{"compound": "rhombohedral AgBiSe2", "space_group": "R-3m", "method": "DFT (r2SCAN)", "B0 [GPa]": 61}
{"compound": "monoclinic Y4SiAsSe2", "space_group": "P2/m", "method": "DFT (r2SCAN)", "B0 [GPa]": 76}
{"compound": "cubic In3AlSb4", "space_group": "P-43m", "method": "r2SCAN+rVV10", "B0 [GPa]": 49}
{"compound": "KNa2GaO3", "space_group": "Pnma", "method": "DFT (r2SCAN)", "B0 [GPa]": 63}
{"compound": "Zr2RhZn16", "space_group": "R3m", "method": "DFT (r2SCAN)", "B0 [GPa]": 116}
{"compound": "orthorhombic Sr4AlSn3", "space_group": "Pmm2", "method": "DFT (r2SCAN)", "B0 [GPa]": 36}
{"compound": "monoclinic TiTeSe4", "space_group": "C2/m", "method": "r2SCAN+rVV10", "B0 [GPa]": 32}
{"compound": "monoclinic C9H4Cl6O4", "space_group": "P21", "method": "r2SCAN+rVV10", "B0 [GPa]": 12}
{"compound": "monoclinic Na2Ca3Cl8", "space_group": "C2/m", "method": "r2SCAN+rVV10", "B0 [GPa]": 17}
{"compound": "orthorhombic Hf3PN", "space_group": "Cmcm", "method": "DFT (r2SCAN)", "B0 [GPa]": 194}
{"compound": "triclinic PtAuF6", "space_group": "P-1", "method": "DFT (r2SCAN)", "B0 [GPa]": 36}
{"compound": "tetragonal YNiRu2C", "space_group": "P4/mmm", "method": "DFT (r2SCAN)", "B0 [GPa]": 208}
{"compound": "monoclinic Y2OS2", "space_group": "P21/c", "method": "DFT (r2SCAN)", "B0 [GPa]": 96}
{"compound": "monoclinic TiTa6Ru2", "space_group": "C2/m", "method": "DFT (r2SCAN)", "B0 [GPa]": 220}
{"compound": "cubic arsenic", "space_group": "Pm-3m", "method": "DFT (r2SCAN)", "B0 [GPa]": 86, "measured": "As (R-3m): bulk modulus 41.2 GPa (single crystal, single-crystal X-ray diffraction in helium at room temperature)"}
{"compound": "tetragonal BeCN2", "space_group": "I-4m2", "method": "DFT (r2SCAN)", "B0 [GPa]": 126}
{"compound": "monoclinic Ba2GaBiP", "space_group": "P21/m", "method": "r2SCAN+rVV10", "B0 [GPa]": 27}
{"compound": "monoclinic Rb2CdP2Se6", "space_group": "P21/c", "method": "r2SCAN+rVV10", "B0 [GPa]": 21}
{"compound": "MgHgSe2", "space_group": "Pna21", "method": "r2SCAN+rVV10", "B0 [GPa]": 51}
{"compound": "orthorhombic europium(II) tetraborate", "space_group": "Pmn21", "method": "DFT (r2SCAN)", "B0 [GPa]": 163}
{"compound": "CaMg2In", "space_group": "Pmmn", "method": "DFT (r2SCAN)", "B0 [GPa]": 37}
{"compound": "cubic MoZn3", "space_group": "Pm-3m", "method": "DFT (r2SCAN)", "B0 [GPa]": 154}
{"compound": "trigonal CsRb5Bi2", "space_group": "P3m1", "method": "r2SCAN+rVV10", "B0 [GPa]": 11}
{"compound": "8H-Ba2CrTaO6", "method": "r2SCAN+U", "B0 [GPa]": 153}